DFT results

At the GGA-PBEsol level, a (010)-oriented slab of intermetallic Nb5Ni (about 13 Å thick ({110} on the underlying cubic axes)) shows a density of electronic states g(E) within roughly 0.2 eV on either side of the Fermi level of 1.184 states/eV per atom.

At the HSEsol level, Be26AsTe27 (space group F-43m) shows a largest atomic spin magnetic moment of 0.191 μ_B.

Measurements on CoGa (Pm-3m) find a = 2.878 Å (diffraction). According to GGA-PBEsol, B2 CoGa has a cell parameter a of 2.854 Å.

At the PET-MAD-S 1.6 (machine-learned potential) level, the (010) surface of YSc2CuAl3Ge2 (space group Amm2) (11.8 Å film) shows a surface energy per unit area of 1.30 J/m2.

According to GGA-PBEsol, a neutral vacant platinum site (Va_Pt) in lithium hexafluoroplatinate(IV) (Li2PtF6) (space group P42/mnm) (36-atom cell) has a total spin magnetic moment of the cell of 4 μ_B and a largest atomic spin magnetic moment of 0.480 μ_B.

According to HSE03, a (111)-oriented slab of La6In2N (lanthanum indium nitride) (about 12 Å thick (on the ordered crystal's own axes), with Tl for the outermost In) has a calculated Eg of 0.00 eV.

At the DFT-LDA level, a neutral vacant magnesium site (Va_Mg) in intermetallic MgSc2Zn (space group P4/mmm) (32-atom cell) shows a density of electronic states g(E) within roughly 0.4 eV on either side of the Fermi level of 1.031 states/eV per atom.

According to HSE, the (100) surface plane of EuIr2Si2 (europium iridium silicide) (space group I4/mmm) (6.1 Å film) has a density of electronic states g(E) within roughly 0.2 eV on either side of the Fermi level of 0.514 states/eV per atom, a spin polarization near EF of 22.85 % and a largest atomic spin magnetic moment of 6.967 μ_B.

At the r²SCAN level, the (10-10) surface of Co2Ga2Ge (space group P-3m1) (6.8 Å film) shows a mean NN distance of 2.357 Å, a distance between the top and bottom atomic planes of the slab of 5.609 Å and a min. internuclear distance of 2.268 Å.

According to PET-OMat-S (machine-learned potential), a neutral nitrogen interstitial (N_i) in intermetallic Ba2Sr2Pd (space group P4/mmm) (30-atom cell, from the pure elements) has a formation enthalpy of -1.01 eV.

At the r²SCAN level, the (111) surface of Cu3Si (space group Pm-3m) (10.4 Å film) shows a surface energy per unit area of 1.21 J/m2.

According to MS1, the (100) surface of VIr8Ni2 (space group C2/m) (19.5 Å film) has a density of electronic states g(E) within roughly 0.2 eV on either side of the Fermi level of 0.997 states/eV per atom.